We ran GW (G0W0 from r2SCAN) on LiNbO3-type MgTiO3 and found that its calculated electronic band gap is 5.7 eV. Measurements on MgTiO3 (R-3) find a band gap of 3.7 eV (298 K). We ran r2SCANh on RbTaOCl4 (P4, No. 75) and found that its calculated electronic band gap is 4.2 eV. We ran HSE06 on ordered Ba0.5Ca0.5O2 (C2/m, No. 12) and found that its calculated electronic band gap is 4.1 eV. When Cs2TeBr6 (P-3m1, No. 164) is calculated with r²SCAN, the calculated electronic band gap is 2.3 eV. In the lab, Cs2TeBr6 (Fm-3m) shows an optical gap of 2.2 eV (optical). When Cs6TlPb8 (R-3, No. 148) is calculated with r²SCAN, the calculated electronic band gap is 0.0 eV. When Mg5SnSb2 (R-3m, No. 166) is calculated with HSE06, the calculated electronic band gap is 0.2 eV. When KZn4SnAs2 (P-6m2, No. 187) is calculated with r²SCAN, the calculated electronic band gap is 0.0 eV. We ran HSE06 on tetragonal Sr2MgWO6 and found that its calculated electronic band gap is 4.6 eV. When Sr2MgWO6 (I4/m) is measured, the optical gap is 3.6 eV (onset of absorption, approximate). We ran DD-r2SCANH with spin-orbit coupling on Nowotny–Juza LiZnN and found that its calculated electronic band gap is 2.1 eV. In experiments on LiZnN (F-43m), the band gap is 1.91 eV (at an unstated temperature). We ran HSE06 on BaSbO2Cl (Cmcm, No. 63) and found that its calculated electronic band gap is 4.0 eV. When W3Mo4Mn (Im-3m, No. 229) is calculated with r²SCAN, the calculated electronic band gap is 0.0 eV. We ran r2SCAN+rVV10 on Na2PtSe2 (Cmc21, No. 36) and found that its calculated electronic band gap is 1.1 eV. When RbAg3Te2 (C2/m, No. 12) is calculated with DD-r2SCANH with spin-orbit coupling, the calculated electronic band gap is 1.1 eV. When Mg4ScPS4 (Cm, No. 8) is calculated with HSE06, the calculated electronic band gap is 1.1 eV. We ran r²SCAN on AuAl (P213, No. 198) and found that its calculated electronic band gap is 0.0 eV. As measured, AuAl (monoclinic B31, P21/m) has a band gap of 0 eV (metallic, no gap). We ran HSE06 on AcBiBr6 (P-6, No. 174) and found that its calculated electronic band gap is 3.1 eV. We ran r2SCAN+rVV10 on AgVO3 (R3c) and found that its calculated electronic band gap is 1.7 eV. We ran HSE06 on Na2Zn3As2Te (P63mc, No. 186) and found that its calculated electronic band gap is 1.3 eV. We ran HSE06 on Li10Hf2MoN8 (P21/m) and found that its calculated electronic band gap is 3.2 eV. We ran HSE06 on NaMgH3 (Pm-3m, No. 221) and found that its calculated electronic band gap is 3.8 eV. When stibnite (Sb2S3) (Pnma) is calculated with HSE06, the calculated electronic band gap is 1.9 eV. Experiment gives it a band gap of 1.7 eV (orthorhombic, 300 K). We ran DD-RSH-CAM with spin-orbit coupling on LiAgBr2 (I41/amd, No. 141) and found that its calculated electronic band gap is 4.0 eV. When permingeatite (Cu3SbSe4) is calculated with HSE06, the calculated electronic band gap is 0.0 eV. Experimentally, Cu3SbSe4 (I-42m) has a band gap of 0.31 eV. We ran HSE06 on SrTiGeO5 (P21/c, No. 14) and found that its calculated electronic band gap is 4.6 eV. When Zn2TaN3 (Cmc21, No. 36) (start: r²SCAN) is calculated with GW (G0W0 from r2SCAN), the calculated electronic band gap is 3.6 eV. In experiments on Zn2TaN3 (alloy, P63mc), the band gap is 2.4 eV (film, UV-Vis absorption). We ran HSE06 on CsLiTiSe3 (Cmc21) and found that its calculated electronic band gap is 1.9 eV. When LuSeCl (Pmmn, No. 59) is calculated with HSE06, the calculated electronic band gap is 3.1 eV. When Pb2HfO4 (P21/c, No. 14) is calculated with r²SCAN, the calculated electronic band gap is 3.1 eV. When Cu3SbS4 (P-43m, No. 215) is calculated with HSE06, the calculated electronic band gap is 1.6 eV. Experimentally, Cu3SbS4 (famatinite, I-42m) has a band gap of 0.74 eV (298 K). When stannite Cu2ZnSiTe4 (I-42m) is calculated with HSE06 with spin-orbit coupling, the calculated electronic band gap is 0.8 eV. In experiments on Cu2ZnSiTe4 (I-42m), the band gap is 1.47 eV (tetragonal). When SeO2 (Pnma, No. 62) is calculated with HSE06, the calculated electronic band gap is 4.7 eV. We ran r2SCAN+rVV10 on MgAgGe (P4/nmm, No. 129) and found that its calculated electronic band gap is 0.0 eV.